Calculated properties

Au₂GaTa (space group Cmmm, #65)
functional: HSE03
computed band gap: 0.0 eV

C₄S₆ (space group P2₁/c, #14)
functional: rVV10
volume: 19 Å³ per atom
experiment: volume 19.62 Å³/atom (293 K, diffraction)

AgAuPtZn (space group P4mm, #99)
functional: WC
density of states within about 0.2 eV of the Fermi level: 0.269 states/eV per atom
mean Fermi velocity: 10.17 10⁵ m/s

Cd₄S₂Se₃Zn (space group R3m, #160), +2% biaxial (0001) strain at constant perpendicular cell length
functional: hybrid DFT (HSE06)
mean distance to the nearest neighbour: 2.577 Å
shortest distance from Cd to its first shell of neighbours: 2.563 Å
longest distance from Cd to its first shell of neighbours: 2.677 Å